DFT results

Q: What does SCAN give for Sn<sub>2</sub>Bi<sub>2</sub>Te<sub>5</sub> in R3m (on the lattice of Ge2Bi2Te5)?
A: The calculated band gap is 0.0 eV.

Task: estimate the DFT (PBE) result for K2NaCl3 in P-3m1.
Answer: calculated band gap 5.0 eV

Task: estimate the DFT (r2SCAN) result for Ti<sub>2</sub>WVO<sub>8</sub> in Cmmm (remark: not the ground state; doubtful).
Answer: formation energy -2.9 eV/atom

Task: estimate the DFT (PBE) result for HfCrN in Cmmm.
Answer: calculated band gap 0.0 eV

Task: estimate the vdW-DF-cx result for In<sub>2</sub>Ga<sub>3</sub>Sb<sub>5</sub> in I-4m2 (+2.4% biaxial strain in the (001) plane).
Answer: calculated band gap 0.0 eV
Measurements on unstrained Ga0.6In0.4Sb (alloy, F-43m) find a band gap of 0.4 eV (polycrystal, 300 K, electrical and optical).

Q: What does DFT (PBEsol) give for NaAuB<sub>2</sub>Te<sub>4</sub> in I422?
A: The formation energy is 0.2 eV/atom.

Task: estimate the DFT (PBEsol) result for GeSnO<sub>4</sub> in Cmmm (-1.5% uniaxial strain along [010]).
Answer: lowest optical phonon at the zone centre (negative if imaginary) 112.0 cm⁻¹

Q: What does MACE-MPA-0 (machine-learned potential) give for MnPdPt2 in P4mm?
A: The lowest optical phonon at the zone centre (negative if imaginary) is 48.99 cm⁻¹.

Q: What does PBE0@PBE give for Sr<sub>2</sub>SnGeF<sub>8</sub> in P4mm?
A: The calculated smallest direct gap is 5.493 eV.

Q: What does DFT (PBE) give for grattarolaite (Fe3PO7) in R3m (+1.2% biaxial strain in the (0001) plane) (remark: not the ground state)?
A: The largest spin moment on one atom is 3.995 μB, the energy relative to the unstrained cell is 1.556 meV/atom and the mean in-plane stress, positive in tension is 1.985 GPa.
In experiments on unstrained Fe3PO7 (rhombohedral, non-centrosymmetric, R3m), the ordered moment is 4.3 μB (powder, for Fe).

Task: estimate the DFT (PBEsol) result for ZrTi3O8 in Pm (+1% uniaxial strain along [100]).
Answer: calculated smallest direct gap 3.167 eV

Q: What does DFT (LDA) give for InGaSb<sub>2</sub> in P3m1 (-2% biaxial strain in the (0001) plane)?
A: The volume is 30 Å³/atom.

Task: estimate the SevenNet-0 (machine-learned potential) result for NaV<sub>4</sub>BiO<sub>8</sub> in R3m (remark: doubtful: it relaxed to a cell whose proportions differ from the given one's by over 8%).
Answer: shear modulus (Hill average) 19.98 GPa, Young's modulus (Hill average) 57.05 GPa, elastic constant C11 168.1 GPa, elastic constant C12 115.4 GPa, elastic constant C13 111.1 GPa and elastic constant C33 166.6 GPa

Task: estimate the DFT (r2SCAN) result for Al<sub>3</sub>PAsSb in P3m1 (+0.75% shear strain between [0001] and [11-20]).
Answer: energy relative to the unstrained cell 0.153 meV/atom and shear stress 0.272 GPa

Task: estimate the DFT (PBEsol) result for Zr<sub>2</sub>CN in P4/mmm (+2.4% shear strain between [110] and [001]).
Answer: density of states within about 0.4 eV of the Fermi level 0.258 states/eV per atom, energy relative to the unstrained cell 3.548 meV/atom and shear stress 3.866 GPa

Q: What does SevenNet-0 (machine-learned potential) give for ZrGe<sub>2</sub>O<sub>6</sub> in C222?
A: The formation energy is -2.1 eV/atom.

Q: What does PBE+D3(BJ) give for Al4TeSe2S in P3?
A: The formation energy is -0.6 eV/atom.

Q: What does DFT (r2SCAN) give for RbPb<sub>2</sub>PBr<sub>2</sub> in P-6m2 (+1% biaxial strain in the (0001) plane)?
A: The energy relative to the unstrained cell is 0.973 meV/atom and the mean in-plane stress, positive in tension is 0.501 GPa.

Q: What does MACE-MPA-0 (machine-learned potential) give for tetragonal barium peroxide in I4/mmm?
A: The volume is 17 Å³/atom.
Experimentally, it has a volume of 16.33 Å³/atom (diffraction).

Task: estimate the DFT (PBE) result for Ru<sub>3</sub>MnO<sub>8</sub> in C2/m (+1.5% biaxial strain in the (001) plane).
Answer: magnetic moment 0.2 μB/atom

Q: What does DFT (PBEsol) give for Ag<sub>2</sub>PbPAs in P4mm (remark: doubtful)?
A: The density of states within about 0.2 eV of the Fermi level is 0.433 states/eV per atom.

Task: estimate the GW (G₀W₀@PBE) result for NaI (sodium iodide) in Fm-3m (at 1 GPa).
Answer: calculated band gap 5.7 eV
Experimentally, NaI (Fm-3m) at ambient pressure has a band gap of 5.9 eV (at an uncertain temperature).

Q: What does DFT (PBEsol) give for Chevrel-phase LiMo<sub>6</sub>Se<sub>8</sub> (-3% biaxial strain in the (0001) plane)?
A: The strain normal to the (0001) plane is 2.334 %.

Task: estimate the SevenNet-0 (machine-learned potential) result for KNaSb<sub>2</sub>O<sub>6</sub> in R3.
Answer: elastic constant C44 15.73 GPa, Poisson's ratio (Hill average) 0.218, longitudinal speed of sound in a polycrystal 4.125 km/s, transverse speed of sound in a polycrystal 2.476 km/s and elastic Debye temperature 327.7 K